Simulation summary

According to r2SCAN meta-GGA, orthorhombic Ru3V2Si (No. 65) has a bulk modulus of 262 GPa.
According to r²SCAN+rVV10, the (110) surface of SrZnSnSe4 (Ama2) has a surface energy of 0.4 J/m2.
At the r2SCAN meta-GGA level, the (301) surface of SrAl12 (I4/mmm) shows a surface energy of 0.9 J/m2.
According to r2SCAN meta-GGA, Mn3FeP4 (Pm) has a bulk modulus of 128 GPa.
According to r²SCAN+rVV10, LaAl3Ge3 (R-3) has a density of 4.46 g/cm³, an energy above competing phases of 20 meV/atom, a cohesive energy of 4.32 eV/atom and a states at Fermi level of 0.05 per eV per atom.
According to r²SCAN+rVV10, rhombohedral Mg7TeBr12 (No. 148) has a volume of 27 Å³/atom.
At the r²SCAN+rVV10 level, rhombohedral InBiO2 (No. 166) shows a net magnetic moment of 0.0 μB/atom.
At the r2SCAN meta-GGA level, Heusler InCu2Er shows a volume of 17 Å³/atom. Experimentally, InCu2Er (Fm-3m) has a volume of 17.58 Å³/atom (diffraction).
At the r2SCAN meta-GGA level, the (130) surface of CaNiGa2 (Cmcm) (no spin) shows a work function of 3.6 eV.
According to r2SCAN meta-GGA, tetragonal AuAg2Sr(105) (No. 139) has a surface energy of 0.3 J/m2.
According to r²SCAN+D4, rhombohedral ScBr (No. 166) (remark: the magnetic order is undecided) has a largest atomic moment of 0.42 μB, a magnetisation of 0.19 T, a size of the spin polarisation at Fermi level of 71 % and a lead of parallel spins over the best other order of 1 meV per magnetic atom.
According to HSE06 hybrid DFT, tetragonal HgLiAsO4 (No. 82) has a calculated band gap of 3.3 eV.